Ru3IrO8 (Cmmm) by GFN1-xTB (tight binding) → minimum optical phonon frequency ω_min at the Γ point (imaginary modes negative) 140.2 cm⁻¹
MgGa2GeN4 (Pmm2) by PET-MAD-S 1.6 (machine-learned potential) → heat of formation -0.64 eV/atom
NbRu (P4/mmm) by GGA-PBEsol → volume 15.6 Å³/atom; vs experiment: volume = 15.88 Å³/atom (diffraction)
MgZn3S3Te (P3m1), uniaxially strained by +3% along [11-20] by GGA-PBEsol → calculated minimum direct energy gap 0.201 eV
CuAgCl2 (P-4m2) by GGA-PBEsol → minimum optical phonon frequency ω_min at the Γ point (imaginary modes negative) 24.34 cm⁻¹
FePdB2 (Amm2) by GGA-PBE → volumetric mass density 8.166 g/cm³, mean nearest-neighbor separation 1.996 Å, lattice parameter along the a axis 3.059 Å, cell length b 3.086 Å, unit cell dimension c 7.924 Å, average distance from the Pd site to its 7 nearest neighbors 2.301 Å
W3VS5Se3 (P3m1) by GGA-PBE (remark: doubtful: it includes the strain energy of another functional's geometry) → heat of formation -0.76 eV/atom
HfSSe, isolated sheet by r²SCAN (remark: doubtful) → electron affinity χ 5.01 eV
La2PdSi6 (Amm2) by PET-OMat-S (machine-learned potential) → heat of formation -0.47 eV/atom
CaMg2Bi2 (P-3m1), +0.5% uniaxial strain along [1-100] by r²SCAN (remark: without LO-TO splitting) → ω_max(Γ) 240 cm⁻¹
Rb2GeSe3 (C2/m), -1.5% biaxial strain in the (001) plane by LDA → calculated Eg 1.29 eV
GeGa2Te4 (R-3m) by rVV10 → density of states within about 0.2 eV of the Fermi energy 0.430 states/eV per atom
Ni3Fe (Pmmn) by PW91 → density of states within about 0.2 eV of the Fermi energy 0.850 states/eV per atom, spin polarization near EF -62.78 %, maximum local spin moment 2.736 μB; vs experiment: Ni3Fe (phase not stated): ordered moment = 2.97 μB (for Fe, ordered alloy, order about 0.9 assumed, neutron diffraction)
ZrNbSiN (R3m) by MACE-MPA-0 (machine-learned potential) → minimum optical phonon frequency ω_min at the Γ point (imaginary modes negative) 104.1 cm⁻¹
BaSrZrTiO6 (Pmm2), uniaxially strained by +1.5% along [001] by HSE06 → calculated Eg 3.98 eV
WC-type TaN by PET-OMat-S (machine-learned potential) → elastic stiffness coefficient c44 182.0 GPa
SnGeN2 (Ima2), -1.5% (001) biaxial strain by r²SCAN → lattice parameter along the a axis 5.578 Å, cell length b 7.620 Å, unit cell dimension c 5.125 Å, volumetric mass density 6.688 g/cm³, mean nearest-neighbor separation 1.949 Å, minimum first-shell coordination distance d_min of Ge 1.830 Å
monoclinic LaTaO4, uniaxially strained by +1% along [010] by r²SCAN → largest O–ligand distance in the first coordination shell 2.054 Å, mean lateral strain ε_lat -0.297 %
cubic BaZrO3 by SevenNet-0 (machine-learned potential) → minimum optical phonon frequency ω_min at the Γ point (imaginary modes negative) 83.11 cm⁻¹
TiVSi (R3m), pressurized to 3 GPa by GGA-PBEsol → volume 15.0 Å³/atom
CaZrPt6B (P4mm) by LAK → calculated Eg 0.00 eV
Cu7Zn (P2/m), biaxially strained by +1.6% in the (001) plane, cell otherwise fixed by PW91 (remark: doubtful: it includes the strain energy of another functional's geometry) → strain energy per atom 7.447 meV/atom
Se (P3121) by PET-OMAD-S+D3(BJ) (machine-learned potential) → volume 22.4 Å³/atom; vs experiment: volume = 27.26 Å³/atom (diffraction)
Co4SiGe (P-6m2) by r²SCAN → density of states within about 0.2 eV of the Fermi energy 0.807 states/eV per atom
ZrTi3Si8 (C222) by PET-OMat-S (machine-learned potential) → volume 14.8 Å³/atom
V4Si3Sb5 (P-4m2) by GGA-PBE → lattice parameter along the a axis 3.676 Å, unit cell dimension c 15.69 Å
MnFe2Pt3Ni6 (Pmm2), +1.5% shear strain between [001] and [100] by GGA-PBE → density of states within about 0.4 eV of the Fermi energy 0.844 states/eV per atom, spin polarization near EF -33.48 %, maximum local spin moment 3.436 μB
GaAl3S6 (R3), +0.8% (0001) biaxial strain by GGA-PBE → volume 18.0 Å³/atom
NiO (P4/nmm) by rev-vdW-DF2 → volumetric mass density 5.982 g/cm³, mean nearest-neighbor separation 1.901 Å, lattice parameter along the a axis 3.718 Å, unit cell dimension c 3.000 Å, average distance from the Ni site to its 4 nearest neighbors 1.901 Å; vs experiment: NiO (Fm-3m): density = 6.67 g/cm³ (slightly nickel-deficient)
Ga6P4SbAs (Pm), -2.4% biaxial strain in the (001) plane by LDA → mh* (harmonic average over directions) 0.166 mₑ
Ag3CuCo2Sn2 (Amm2) by PET-OMat-S (machine-learned potential) → volume 16.5 Å³/atom
Cr2O2Se (I41md), at 4.5 GPa by r²SCAN → volume 13.7 Å³/atom